Computed values

r2SCAN+rVV10 gives BaAg₂SnS₄ (barium silver tin sulfide) [I222] a B0 of 43 GPa.

r2SCAN+rVV10 gives LiTaO₂ (lithium tantalum oxide) [P6₃/mmc] a B0 of 181 GPa.

r2SCAN meta-GGA gives Mg₃TeO₆ [Pna2₁] a B0 of 135 GPa.

r2SCAN meta-GGA predicts that intermetallic V₄Mo₃Tc [I4/mmm] has a B0 of 247 GPa.

r2SCAN meta-GGA gives inverse spinel TiMg₂O₄ [Imma] a B0 of 160 GPa. In the lab, TiMg2O4 (alloy, Fd-3m) shows a bulk modulus of 175 GPa (synchrotron XRD in diamond-anvil cell to 14.9 GPa).

r2SCAN meta-GGA predicts that CrAs [P63/mmc] has a B0 of 103 GPa.

r2SCAN+U predicts that TcNi₄Mg₁₄LiO₂₀ [P2/m] has a B0 of 173 GPa.

r2SCAN meta-GGA gives intermetallic Ta₄Ni₂Pt₃ [Imm2] a B0 of 251 GPa.

r2SCAN meta-GGA gives CaCeTiN₃ (calcium cerium titanium nitride) [C2/c] a B0 of 99 GPa.

r2SCAN meta-GGA gives intermetallic NiPd₄Cu [P3̄m1] a B0 of 179 GPa.

r2SCAN meta-GGA predicts that Tl4Hf3O12 [P-1] has a B0 of 145 GPa.

r2SCAN+rVV10 gives Cu₂SnTe₃ (copper tin telluride) [Imm2] a B0 of 55 GPa.

r2SCAN meta-GGA gives TiCoGe2 [Pbam] a B0 of 154 GPa.

r2SCAN+rVV10 predicts that In₄CdAs₄Te [C2/m] has a B0 of 51 GPa.

r2SCAN meta-GGA gives Cu₃HgSe₄ (copper mercury selenide) [P4̄3m] a B0 of 69 GPa.

r2SCAN+rVV10 gives AgCuReCl₆ (silver copper rhenium chloride) [P2₁] a B0 of 26 GPa.